1. ScSn2BiO6 in Imm2, at 6 GPa: WC theoretical bandgap energy 0.72 eV
2. Cu$_{2}$NiRu in Cm: DFT (r2SCAN) net magnetization 0.28 μ_B/atom
3. MoReO$_{6}$ in P4/mmm, at a pressure of 7.5 GPa: revTPSS average DOS within approximately ±0.2 eV of the Fermi level 0.156 states/eV per atom
4. NbTaHf$_{2}$N$_{4}$ in P$\bar{6}$m2, P$\bar{6}$m2 ordering, 40% unlike pairs: DFT (PBEsol) atomic volume 10.8 Å^3/atom
5. AgK$_{5}$Se$_{3}$ in P$\bar{6}$2m: SevenNet-l3i5 (machine-learned potential) E$_{form}$ -0.90 eV/atom
6. 3C-SiC in F-43m: DFT (r2SCAN) (remark: doubtful: it includes the strain energy of another functional's geometry) E − E(P3m1) -0.73 meV/atom
7. AlLaCaO$_{4}$ in I4mm: DFT (PBEsol) bulk modulus B 168 GPa
8. Zr$_{3}$SnO$_{8}$ in Amm2: rev-vdW-DF2 orientationally averaged effective hole mass (harmonic average) 1.546 m_0
9. AuScC in P6$_{3}$mc: PET-MAD-S 1.6 (machine-learned potential) (remark: without LO-TO splitting) highest Γ-point phonon frequency 461 1/cm
10. ScSbSeSTe, sheet, +2% biaxial strain in its plane: GLLB-SC theoretical lowest direct bandgap 2.349 eV
11. lead hafnate in P4mm: rev-vdW-DF2 atomic volume 14.2 Å^3/atom; vs experiment: PbHfO3 (Pbam): volume 13.97 Å³/atom (diffraction)
12. MoTaSeTe$_{3}$, two-dimensional structure: rVV10 (remark: doubtful) electron work function 5.02 eV
13. InBSeF4 in F-43m: LAK (remark: doubtful) average DOS within approximately ±0.2 eV of the Fermi level 0.051 states/eV per atom
14. WPbBa$_{2}$O$_{6}$ in I4/m: DFT (PBE) electron effective mass m* 0.65 m_0
15. NbTi2Al6 in C222: DFT (PBEsol) average DOS within approximately ±0.2 eV of the Fermi level 1.062 states/eV per atom
16. Ni4GeSi3 in P21/m: TPSS atomic volume 12.2 Å^3/atom
17. ScP in Fm-3m, on the lattice of PrP: MACE-MPA-0 (machine-learned potential) C$_{11}$ -3.81 GPa, C$_{12}$ 19.43 GPa, C$_{44}$ 42.91 GPa
18. TiMg$_{2}$GeO$_{6}$ in R3, (0001) in-plane biaxial strain of -2%: DFT (PBE) theoretical bandgap energy 3.47 eV
19. tin selenide, two-dimensional structure, isotropic in-plane strain of +2.25%: HSEsol theoretical lowest direct bandgap 1.524 eV
20. L12 Pd$_{3}$Ti: WC lowest ω$_{opt}$(Γ) (< 0 if imaginary) 153.1 1/cm
21. NbTi$_{7}$N$_{8}$ in C2/m: PET-OMAD-S (machine-learned potential) Hill-averaged shear modulus G$_{H}$ 156.6 GPa, isotropic Young's modulus in the Voigt–Reuss–Hill (VRH) scheme 395.4 GPa
22. Eu2IrPd3Si4 in C222: PBE+U net magnetization 0.00 μ_B/atom
23. HfTiGe$_{2}$Si$_{2}$ in C2: SevenNet-l3i5 (machine-learned potential) Hill-averaged shear modulus G$_{H}$ 64.41 GPa, isotropic Young's modulus in the Voigt–Reuss–Hill (VRH) scheme 161.3 GPa
24. In$_{2}$AlGaMn$_{2}$ in P4mm: DFT (r2SCAN) (remark: not the ground state) E$_{form}$ -0.09 eV/atom
25. tetragonal zirconia, (001) in-plane biaxial strain of -0.5%: rigid-ion Morse (force field) (remark: doubtful) atomic volume 10.9 Å^3/atom; vs experiment: unstrained ZrO2 (P42/nmc): volume 11.13 Å³/atom (diffraction)
26. L12 TiZn3 in Pm-3m: WC C$_{44}$ 85.08 GPa, polycrystalline Poisson's ratio ν (Hill average) 0.312, polycrystalline P-wave velocity 5.098 km/s, v$_{t}$ (polycrystal) 2.662 km/s, Debye characteristic temperature from elastic data 365.4 K
27. Al$_{2}$NP in R3m, (0001) biaxial strain, ε$_{∥}$ = +2.4%, ε$_{⊥}$ = 0: DFT (PBEsol) (remark: without LO-TO splitting) highest Γ-point phonon frequency 623 1/cm
28. BiSnSbTe$_{4}$, two-dimensional structure, isotropic in-plane strain of -1.5%: DFT (PBE) electron effective mass m* 0.11 m_0
29. Ni$_{3}$CoGeSi$_{3}$ in Pm, (010) biaxial strain, ε$_{∥}$ = +3%, ε$_{⊥}$ = 0: GFN1-xTB (tight binding) (remark: doubtful: it relaxed to a cell whose proportions differ from the given one's by over 8%) strain-induced change in total energy 17.73 meV/atom, half-trace of the in-plane stress tensor (compression negative) 6.667 GPa
30. yellow thallium iodide: GW (G0W0@PBE) theoretical lowest direct bandgap 3.030 eV; vs experiment: band gap 2.87 eV (single crystal, 2 K, polarised reflectance)
31. HfMg$_{2}$SiO$_{6}$ in R3: MACE-MPA-0 (machine-learned potential) C$_{44}$ 71.57 GPa, polycrystalline Poisson's ratio ν (Hill average) 0.253, polycrystalline P-wave velocity 6.831 km/s, v$_{t}$ (polycrystal) 3.928 km/s, Debye characteristic temperature from elastic data 597.6 K
32. ordered Si$_{2.5}$Ge$_{0.5}$N$_{4}$ in Cc, (001) in-plane biaxial strain of -1%: GFN1-xTB (tight binding) atomic volume 11.5 Å^3/atom